First-principles data

NbWS2Se2 (space group P-6m2) by GFN1-xTB (tight binding) → volume 17.3 Å³/atom
rhombohedral cadmium(II) chloride (space group R-3m), ultrathin sheet, 2 monolayers by r2SCAN+D3(BJ) → ionization potential 8.39 eV
karrooite (magnesium dititanate) (space group Cmcm), (001) surface plane, film 15.0 angstroms in thickness by rigid-ion Morse (force field) → surface energy 1.41 J/m2
rhombohedral Mg2TiGeO6 (space group R3) by HSEsol (remark: doubtful: it includes the strain energy of another functional's geometry) → energy of mixing from MgTiO3 and MgGeO3 in the R-3 structure 25.98 meV/atom
rock-salt tantalum monocarbide (space group Fm-3m) by DFT (PBE) (remark: doubtful: it includes the strain energy of another functional's geometry) → formation energy -0.64 eV/atom [experiment: formation enthalpy -146.5 kJ/mol (298 K)]
orthorhombic ordered Zr0.5Ti0.5Si (space group Pmn21) by DFT (PBEsol) (remark: without LO-TO splitting) → highest zone-center phonon 434 cm-1
tetragonal ordered HgSe0.8Te0.2 (space group I-4m2) by MACE-MPA-0 (machine-learned potential) → elastic constant C44 21.18 GPa, Poisson's ratio (Hill average) 0.342, longitudinal speed of sound in a polycrystal 2.775 km/s, transverse speed of sound in a polycrystal 1.359 km/s, elastic Debye temperature 142.8 K
GeSi4 (space group Cm), neutral Cu interstitial, 30-atom cell, Si-rich by DFT (PBE) → formation energy 1.52 eV
tetragonal FePdNi2 (space group P4/mmm) by DFT (PBEsol) → density of states within about 0.4 eV of the Fermi level 0.866 states/eV per atom, spin polarisation near the Fermi level -61.27 %, largest spin moment on one atom 3.049 μB
LaSi2TaO8 (space group I-4m2) by HSE06@PBE → calculated band gap 4.96 eV
orthorhombic trititanium pentaoxide (001) surface (space group Cmcm), film 9.9 angstroms in thickness by MACE-MPA-0 (machine-learned potential) → surface energy 0.85 J/m2
orthorhombic stannous oxide (space group Pmn21) by PET-MAD-S 1.6+D3(BJ) (machine-learned potential) → volume 19.3 Å³/atom [experiment: SnO (P4/nmm): volume 17.46 Å³/atom (diffraction)]
rhombohedral BiSbSeTe2 (space group R3m), ultrathin sheet, 1L nanosheet by r2SCAN meta-GGA (remark: doubtful: it includes the strain energy of another functional's geometry) → formation energy -0.24 eV/atom
hexagonal MoCrAlC (space group P63mc), neutral antisite aluminum on the molybdenum sublattice, 32-site supercell, all Δμ = 0 relative to the elemental phases by DFT (PBEsol) → formation energy 0.85 eV
tetragonal Rh2NiPtPb8 (space group P422) by DFT-LDA → density of states within about 0.4 eV of the Fermi level 0.551 states/eV per atom, energy of mixing from RhPtPb4 and RhNiPb4 in the I422 structure -0.083 meV/atom
tetragonal Ni2CdO4 (space group I41/a) by HSE06 hybrid DFT → largest spin moment on one atom 0.883 μB